Simulation summary

| crystal | space group | case | method | remark | result | experimental value |
|---|---|---|---|---|---|---|
| Mg3Hf2Ru | P4/mmm | - | r2SCAN+SOC | - | D(E) averaged from about 0.2 eV below to about 0.2 eV above EF 0.826 states/eV per atom | - |
| BaAl2Po4 | I422 | - | DFT (r2SCAN) | - | electron effective mass m* 0.28 m_e | - |
| TiTaMo2 | F-43m | - | PET-OMat-S (machine-learned potential) | - | Voigt–Reuss–Hill shear modulus 32.52 GPa; isotropic Young's modulus in the Voigt–Reuss–Hill (VRH) scheme 92.37 GPa; second-order elastic constant C11 253.0 GPa; second-order elastic constant C12 163.2 GPa; second-order elastic constant C44 26.14 GPa; Poisson's ratio (Voigt–Reuss–Hill average) 0.420 | - |
| Mg2Ge4S3Se3 | Cm | - | MACE-MPA-0 (machine-learned potential) | - | heat of formation -0.54 eV atom⁻¹ | - |
| Ba3BSbO3 | P63/mmc | - | r2SCAN0+SOC | - | theoretical Eg (direct) 3.176 eV | - |
| Ta2Nb2CN | P3m1 | - | r2SCAN+SOC | - | volume per atom 13.7 Å³ per atom | - |
| Ga3B2NAs4 | R3m | - | PET-MAD-S 1.6 (machine-learned potential) | - | second-order elastic constant C44 65.60 GPa; Poisson's ratio (Voigt–Reuss–Hill average) 0.225; empirical Vickers hardness estimate 10.43 GPa; isotropic aggregate VP 5.974 km s⁻¹; isotropic aggregate VS 3.558 km s⁻¹; Debye temperature from elastic wave velocities 460.0 K | - |
| Ga2AlBAs4 | P3m1 | - | DFT (PBEsol) | - | K0 78 GPa | - |
| CaLa2Zn3 | P4/mmm | - | DFT (r2SCAN) | - | lattice parameter a 3.734 angstrom; lattice parameter c 11.16 angstrom; mass per unit volume 5.487 g/cm3; average nearest-neighbor distance 3.224 angstrom | - |
| layered hexagonal MgMoN2 | - | +0.8% [11-20] uniaxial strain | DFT (r2SCAN) | without LO-TO splitting | highest-frequency Γ mode without LO–TO splitting 791 cm⁻¹ | - |
| Cu2Te2S | C2/m | - | hybrid DFT (HSE06) | - | volume per atom 22.9 Å³ per atom | - |
| Fe5Ga | Cmmm | - | PBEsol+DMFT | - | maximum dynamically screened moment of a d shell in the paramagnetic state 2.230 μB; maximum short-time (τ = 0) d-shell moment 2.566 μB | - |
| CoNiFe | Imm2 | - | hybrid DFT (HSE06) | - | total magnetic moment per atom 1.97 μB per atom | Fe0.333Co0.333Ni0.333 (alloy, Fm-3m): saturation moment per atom 1.702 μB (5 K, SQUID magnetometry) |
| MgYAu2 | Fm-3m | - | LAK | doubtful: it includes the strain energy of another functional's geometry | heat of formation -0.74 eV atom⁻¹ | - |
| RbScZnBr4Cl2 | C2 | - | hybrid DFT (HSE06) | - | highest phonon frequency at q = 0 for the cell used in the calculation 298.7 cm⁻¹; mixing energy relative to RbScZnBr6 and RbScZnCl6 in the P312 structure 0.477 meV atom⁻¹ | - |
| In3SbSe2 | I4/mmm | ε = +2.4% along [110], all other strain components zero | MACE-MPA-0 (machine-learned potential) | - | lowest Γ-point phonon frequency excluding acoustic modes (imaginary reported as negative) -36.31 cm⁻¹ | - |